| crystal | space group | case | theory | remark | result | expt. |
|---|---|---|---|---|---|---|
| C5H16N2O10P2 | P-1, #2 | at 2 GPa | HSE06+D3(BJ) | doubtful | effective mass of electrons 7.87 m0 | - |
| theta-Al2O3 | - | +1.2% [100] uniaxial strain | BEEF-vdW | - | volume 10 Å3/atom | unstrained Al2O3 (C2/m): volume 9.37 Å³/atom (diffraction) |
| Cd4Se3Te | Cm | +1.2% biaxial strain in the (100) plane | Stillinger-Weber (force field) | - | volume 30 Å3/atom | - |
| CoSnO3 | R-3, #148 | -3% [0001] uniaxial strain | TPSS | - | largest local spin magnetic moment μ_spin 2.620 μ_B | - |
| Mg5ZnS4Te2 | P3m1, #156 | - | Hartree-Fock | - | calculated electronic band gap 7.5 eV | - |
| chalcostibite CuSbS2 | Pnma | -3.6% uniaxial strain along [010] | CHGNet 0.3.0+D3(BJ) (machine-learned potential) | doubtful: it relaxed to a cell whose proportions differ from the given one's by over 8% | volume 20 Å3/atom | unstrained CuSbS2 (Pnma): volume 20.69 Å³/atom (diffraction) |
| Gd9ZnGa2 | Cmmm, #65 | - | r2SCAN | - | polycrystalline longitudinal sound velocity 3.240 km/s; polycrystalline shear wave velocity 1.829 km/s; elastic-constant Debye temperature T_D 197.6 K | - |
| IrNi6Cu | P4/mmm, #123 | - | PBEsol | - | formation energy per atom 0.0 eV/atom | - |
| Co5CuAl4 | P4/mmm, #123 | at 2.5 GPa | r2SCAN+rVV10 | - | calculated electronic band gap 0.0 eV | - |
| InGaSb2 | R-3m, #166 | - | LDA | - | DOS within ~0.2 eV of E_F 0.560 states/eV per atom; Fermi-surface average of v_F 9.216 10⁵ m/s | - |
| SiSn | P3m1, #156 | biaxially strained by -2.25% in the (0001) plane | PBEsol | - | ΔE vs. the undeformed cell 13.01 meV atom⁻¹; mean in-plane stress σ_∥ (positive = tensile) -3.533 GPa | - |
| Mg6Te5Se | C2/m | - | TASK | doubtful | effective mass of electrons 0.28 m0 | - |
| AlB4P5 | R3m, #160 | - | PET-MAD-S 1.6 (machine-learned potential) | - | elastic stiffness c44 92.06 GPa; ν (Hill average) 0.197; theoretical Vickers hardness (H_v, empirical model) 16.18 GPa; polycrystalline longitudinal sound velocity 9.977 km/s; polycrystalline shear wave velocity 6.132 km/s; elastic-constant Debye temperature T_D 854.2 K | - |
| BaScSiF | P4/nmm, #129 | - | B1WC | - | calculated electronic band gap 1.5 eV | - |
| CuGa2AsSe2 | I-4m2, #119 | - | PET-MAD-S 1.6 (machine-learned potential) | - | Voigt–Reuss–Hill shear modulus 31.85 GPa; polycrystalline Young's modulus (Hill) 81.80 GPa; elastic stiffness c11 112.6 GPa; elastic stiffness c12 26.58 GPa; elastic stiffness c13 49.38 GPa; elastic stiffness c33 92.25 GPa | - |
| WTi3S7Te | Pm | - | rev-vdW-DF2 | - | DOS within ~0.4 eV of E_F 0.584 states/eV per atom | - |
| MgZnO2 | R-3m, #166 | - | PBEsol+D3(BJ) | doubtful: it includes the strain energy of another functional's geometry | relative energy E_rel (reference: Pna21 structure) -52.07 meV atom⁻¹ | - |
| NaSbSeTe | R3m, #160 | - | HSE06 | - | calculated electronic band gap 1.3 eV | - |
| Fe5CoNi | Cm, #8 | biaxially strained by -1.5% in the (100) plane | optB88-vdW | - | DOS within ~0.2 eV of E_F 0.882 states/eV per atom; spin polarization near the Fermi level -58.99 %; largest local spin magnetic moment μ_spin 2.648 μ_B | - |
| Mo3Cr5 | P4/mmm | - | PBEsol | - | formation energy per atom 0.1 eV/atom | - |
| Mo5Cr | C2/m | +0.5% uniaxial strain along [010] | r2SCAN | - | longest Cr–X distance (X = first-shell neighbor) 2.673 Å; mean strain normal to the load axis -0.122 % | - |
| Y3Ni2Ag3 | P-62m, #189 | biaxially strained by -1% in the (0001) plane | r2SCAN | doubtful: the average over energy may be far from the value at the Fermi level itself, and can even change the other way | DOS within ~0.2 eV of E_F 0.663 states/eV per atom | - |
| BeSrCaFeO6 | F-43m, #216 | - | HSE06 | - | calculated electronic band gap 0.0 eV | - |
| Pd3In | Pm-3m, #221 | - | r2SCAN | - | length of lattice vector a 4.006 Å; mass density 11.21 g cm⁻³; nearest-neighbor distance averaged over all atoms 2.833 Å | - |
| YCuS2 | R-3m | - | HSE06 | - | calculated minimum direct band gap 3.708 eV; hole effective mass (harmonic mean over directions) 0.558 m0 | - |
| PdFe8Pt | Cmmm | - | PBEsol+DMFT | - | calculated electronic band gap 0.0 eV | - |
| Y3NbO7 | Cmcm, #63 | biaxially strained by +2.4% in the (001) plane | PBE0 | - | calculated minimum direct band gap 5.395 eV | - |
| KHSe | P21/m, #11 | - | HSE06 | doubtful: it relaxed to a cell whose proportions differ from the given one's by over 8% | wavenumber of the lowest-lying optical phonon at the Brillouin zone centre (negative if imaginary) 39.51 cm^-1 | - |
| MgAg2GeTe4 | I-42m, #121 | - | AM05 | - | volume 32 Å3/atom | - |
| LaTeSe2O | P4/nmm, #129 | - | MACE-MPA-0 (machine-learned potential) | - | wavenumber of the lowest-lying optical phonon at the Brillouin zone centre (negative if imaginary) 35.29 cm^-1 | - |
| YInPt2O7 | Imma, #74 | - | HISS | doubtful | hole effective mass (harmonic mean over directions) 1.482 m0 | - |
| NiSnPd3Al | P-6m2, #187 | - | PET-OMat-S (machine-learned potential) | - | incompressibility 148 GPa | - |